Calculated properties

Task: estimate the LDA result for Co2MnMg [P4/mmm, #123] (-2.25% biaxial strain in the (001) plane).
Answer: DOS near EF (about ±0.2 eV) 0.900 states/eV per atom, mean carrier speed at the Fermi energy 1.860 10⁵ m/s, electron spin polarization in an energy window around EF 58.77 % and maximum local spin moment 1.864 μ_B

Task: estimate the GAM result for IrTi2 [I4/mcm, #140] (on the lattice of Zr2Ir).
Answer: DOS near EF (about ±0.2 eV) 2.111 states/eV per atom

Task: estimate the MS-PBEl result for SnCuBa [P6_3/mmc, #194].
Answer: DOS near EF (about ±0.2 eV) 0.822 states/eV per atom

Q: What does r2SCAN+D3(BJ) give for HfV2S3Se3 [P3m1]?
A: The DOS near EF (about ±0.2 eV) is 0.389 states/eV per atom, the electron spin polarization in an energy window around EF is 81.13 % and the maximum local spin moment is 1.306 μ_B.

Task: estimate the rVV10 result for 1T-TaSe2 (+2% uniaxial strain along [1-100], other dimensions held).
Answer: DOS near EF (about ±0.2 eV) 0.592 states/eV per atom, mean carrier speed at the Fermi energy 4.659 10⁵ m/s, elastic strain energy 3.628 meV atom⁻¹ and stress along the uniaxial loading direction (positive for tension) 2.359 GPa

Task: estimate the PBEsol result for Pt2Au [P-3m1, #164].
Answer: DOS near EF (about ±0.2 eV) 1.188 states/eV per atom, mean carrier speed at the Fermi energy 4.147 10⁵ m/s, Hill-averaged shear modulus GH 52.91 GPa, aggregate Young's modulus Y (VRH) 148.2 GPa, elastic tensor component C11 360.6 GPa and elastic tensor component C12 204.4 GPa

Task: estimate the PBEsol result for TiSi [P4/mmm, #123] (on the lattice of TiAl).
Answer: DOS near EF (about ±0.2 eV) 0.556 states/eV per atom

Q: What does OFR2 give for AlZnCu2 [Fm-3m, #225] (on the lattice of Ir2ZnAl)?
A: The DOS near EF (about ±0.2 eV) is 0.181 states/eV per atom and the mean carrier speed at the Fermi energy is 13.82 10⁵ m/s.

Q: What does rev-vdW-DF2 give for TaWSi2C4 [P3m1, #156]?
A: The DOS near EF (about ±0.2 eV) is 0.335 states/eV per atom.

Task: estimate the PBEsol result for Mn2CaSb2 [P2_1/m, #11] (on the lattice of CaMn2Bi2).
Answer: DOS near EF (about ±0.2 eV) 0.640 states/eV per atom, electron spin polarization in an energy window around EF -19.29 % and maximum local spin moment 3.558 μ_B
In the lab, unstrained Mn2CaSb2 (P-3m1) shows an ordered moment of 3.4 μB (for Mn, neutron diffraction).

Q: What does r2SCAN give for ordered CaHf0.5Zr0.5Sb2 [P2/m, #10]?
A: The DOS near EF (about ±0.2 eV) is 0.174 states/eV per atom.

Task: estimate the PBEsol+SOC result for Mn3Pt [Pm-3m].
Answer: DOS near EF (about ±0.2 eV) 1.228 states/eV per atom, maximum local spin moment 0.577 μ_B and maximum absolute site-resolved orbital moment m_orb 0.033 μ_B
As measured, it has an ordered moment of 3 μB (for Mn, give or take 0.3, at 77 K, by neutron diffraction, on a powder).